Simulation summary

[MACE-MPA-0+D3(BJ) (machine-learned potential)] InGaSe2 [R3m] (remark: without LO-TO splitting): ω_max(Γ) = 258 cm-1
[MACE-MPA-0 (machine-learned potential)] Pt2Ni2GeSi3 [Pm] (remark: without LO-TO splitting): ω_max(Γ) = 370 cm-1
[rev-vdW-DF2] ZrPtS2Se2 [P3m1] (remark: without LO-TO splitting): ω_max(Γ) = 311 cm-1
[LDA] hcp silver, -3% biaxial strain in the (0001) plane (remark: without LO-TO splitting): ω_max(Γ) = 182 cm-1
[MACE-MPA-0 (machine-learned potential)] KTi2CP [P4mm], -2.25% biaxial strain in the (110) plane (remark: without LO-TO splitting): ω_max(Γ) = 438 cm-1
[GFN1-xTB (tight binding)] TaSi4Ge5 [I-4m2] (remark: without LO-TO splitting): ω_max(Γ) = 343 cm-1
[PET-MAD-S 1.6 (machine-learned potential)] rock-salt lead telluride, +1.5% uniaxial strain along [001] (remark: without LO-TO splitting): ω_max(Γ) = 34 cm-1 [measured: unstrained PbTe (Fm-3m): highest zone-centre phonon 31.69 cm⁻¹ (300 K, zone-centre TO phonon)]
[SevenNet-l3i5 (machine-learned potential)] wurtzite indium antimonide [P6_3mc] (remark: without LO-TO splitting): ω_max(Γ) = 156 cm-1 [measured: InSb (zinc blende, F-43m): highest zone-centre phonon 180 cm⁻¹ (Raman spectroscopy)]
[MACE-MPA-0 (machine-learned potential)] TiAl3N4 [Pm] (remark: without LO-TO splitting): ω_max(Γ) = 630 cm-1
[r²SCAN] nickel monoaluminide [R-3m] (remark: without LO-TO splitting): ω_max(Γ) = 357 cm-1
[r²SCAN] CsCl-type cobalt monosilicide, +3.6% biaxial strain in the (111) plane (remark: without LO-TO splitting): ω_max(Γ) = 356 cm-1 [measured: unstrained CoSi (P213): highest zone-centre phonon 420 cm⁻¹ (single crystal, infrared reflectivity)]
[LDA] tetragonal zirconium dioxide (remark: without LO-TO splitting): ω_max(Γ) = 662 cm-1 [measured: highest zone-centre phonon 648 cm⁻¹ (tetragonal, powder, Raman spectroscopy)]
[PBE] MgGeN2 [R3m], -1% biaxial strain in the (0001) plane (remark: without LO-TO splitting): ω_max(Γ) = 808 cm-1
[PET-OMat-S (machine-learned potential)] Ga5ScN6 [Cm] (remark: without LO-TO splitting): ω_max(Γ) = 679 cm-1
[PBE] CaCO3 [Ama2] (remark: without LO-TO splitting): ω_max(Γ) = 1509 cm-1 [measured: CaCO3 (Pnma): highest zone-centre phonon 1575 cm⁻¹ (298 K, Raman spectroscopy)]
[LDA] lanthanum hexaboride [Pm-3m], at 4 GPa (remark: without LO-TO splitting): ω_max(Γ) = 1329 cm-1 [measured: LaB6 (Pm-3m) at ambient pressure: highest zone-centre phonon 1258 cm⁻¹ (single crystal, A1g mode, highest of the Raman-active modes, Raman scattering)]
[r²SCAN] Ta3NbS8, sheet (remark: without LO-TO splitting): ω_max(Γ) = 398 cm-1
[r²SCAN] cubic Laves phase Au2Pb, +2% biaxial strain in the (001) plane (remark: without LO-TO splitting): ω_max(Γ) = 169 cm-1
[PET-OMat-S (machine-learned potential)] Ga2BAsSb2 [Imm2] (remark: without LO-TO splitting): ω_max(Γ) = 521 cm-1
[PBEsol] 4H-zinc sulphide [P6_3mc] (remark: without LO-TO splitting): ω_max(Γ) = 338 cm-1 [measured: ZnS (F-43m): highest zone-centre phonon 277.5 cm⁻¹ (16 K, Raman scattering)]
[SevenNet-0 (machine-learned potential)] Ca2WTeO8 [I-4] (remark: without LO-TO splitting): ω_max(Γ) = 832 cm-1
[PET-OMAD-S (machine-learned potential)] niobium phosphide [I4_1md], +1.6% biaxial strain in the (001) plane (remark: without LO-TO splitting): ω_max(Γ) = 359 cm-1 [measured: unstrained NbP (I41md): highest zone-centre phonon 391 cm⁻¹ (single crystal, Raman at room temperature)]
[MACE-MPA-0 (machine-learned potential)] Hg5Se4Te [I-4m2], +2% uniaxial strain along [001] (remark: without LO-TO splitting): ω_max(Γ) = 154 cm-1
[PET-OMat-S (machine-learned potential)] HfZrCr4N6 [P3m1] (remark: without LO-TO splitting): ω_max(Γ) = 569 cm-1
[SevenNet-0 (machine-learned potential)] HfNbCl6 [Fm-3m] (remark: without LO-TO splitting): ω_max(Γ) = 356 cm-1
[r²SCAN] Al2AsN [P4/mmm], -4.5% uniaxial strain along [100] (remark: without LO-TO splitting): ω_max(Γ) = 473 cm-1
[MACE-MPA-0 (machine-learned potential)] Ta3Si4C5Ge2 [Cm] (remark: without LO-TO splitting): ω_max(Γ) = 673 cm-1
[SevenNet-0 (machine-learned potential)] IrCo3GeSi3 [Pm] (remark: without LO-TO splitting): ω_max(Γ) = 410 cm-1
[r2SCAN+rVV10] Sn2GeSi [P-4m2] (remark: without LO-TO splitting): ω_max(Γ) = 346 cm-1
[MACE-MPA-0 (machine-learned potential)] chromium oxybromide, sheet, on the lattice of CrOCl (remark: without LO-TO splitting): ω_max(Γ) = 474 cm-1
[PBEsol] hafnium monosilicide [Fm-3m] (remark: without LO-TO splitting): ω_max(Γ) = 351 cm-1
[PBEsol] Co2P [Fm-3m], on the lattice of Ir2P (remark: without LO-TO splitting): ω_max(Γ) = 246 cm-1